Calculated properties

| compound | space group | case | theory | remark | result | experimental value |
|---|---|---|---|---|---|---|
| β-Ga2O3 | C2/m | (100) surface, 11.9 Å film | PBEsol | - | conduction band minimum below the vacuum level 4.88 eV | electron affinity = 4 eV (single crystal, (100) face, photoemission spectroscopy) |
| C₂TaY | R3̄m | (112̄0) surface, slab thickness = 4.9 Å | LDA | - | average distance from each atom to its closest neighbor 2.187 Å; slab thickness between the outermost nuclei 3.428 Å; separation of the closest pair of atoms 2.087 Å | - |
| Ag₂NiSn | P4/nmm | substitutional Cd on the Ag site (13-fold site), 12.5% Cd-doped | LDA | - | N(E) within ~0.4 eV of EF 0.462 states/eV per atom | - |
| CNZr₂ | P4/mmm | - | MACE-MPA-0 (machine-learned potential) | - | bulk modulus B0 256 GPa | - |
| ordered AlP₀.₅As₀.₅ | Pmn2₁ | - | PBEsol | - | lattice parameter along the a axis 3.942 Å; lattice constant b 7.891 Å; lattice parameter c 5.567 Å; theoretical density 3.066 g cm⁻³; average distance from each atom to its closest neighbor 2.390 Å; average distance from P to its 4 nearest neighbors 2.379 Å | - |
| CN₂Ta₂W | Amm2 | - | PBEsol | - | N(E) within ~0.2 eV of EF 0.058 states/eV per atom; GH 266.5 GPa; Hill-averaged Young's modulus 646.1 GPa | - |
| NbSSe | P3̄m1 | nanosheet, thickness 1 layer | LDA | - | N(E) within ~0.2 eV of EF 0.910 states/eV per atom | - |
| rutile O₂Sn | P4₂/mnm | (110) surface, slab thickness = 10.1 Å | r2SCAN | doubtful: it includes the strain energy of another functional's geometry | surface energy per unit area 1.42 J/m2 | - |
| In2PBr | Pmn21 | - | PBE+D3(BJ) | doubtful: the k-points may have missed a band edge, or a crossing of bands | hole effective mass mh* harmonically averaged over directions 0.569 m0 | - |
| MoSi₆W₂ | Fmmm | (110) surface, slab thickness = 5.9 Å | PBE | - | surface energy per unit area 2.38 J/m2 | - |
| Al₅W₃ | Pmmm | substitutional Cd on the Al site (site 3 of 4), 20% Cd-doped | revTPSS | - | N(E) within ~0.4 eV of EF 0.614 states/eV per atom | - |
| TiS | P-6m2 | - | SevenNet-0 (machine-learned potential) | - | atomic volume 14.8 Å3/atom | TiS (R-3m): volume = 14.86 Å³/atom (diffraction) |
| ordered W₀.₅Mo₀.₅Te₂ | Pmn2₁ | nanosheet, 4 monolayers | PBE+D3(BJ) | doubtful | WF 4.42 eV | - |
| Ag₂Au | P3̄m1 | (101̄1) surface, slab thickness = 9.6 Å | PBEsol | - | WF 4.73 eV | - |
| TaNbWCo9 | R3m | - | RPBE | - | N(E) within ~0.4 eV of EF 0.933 states/eV per atom | - |
| Ag₃CuI₄ | P4̄3m | - | GFN1-xTB (tight binding) | - | bulk modulus B0 45 GPa | - |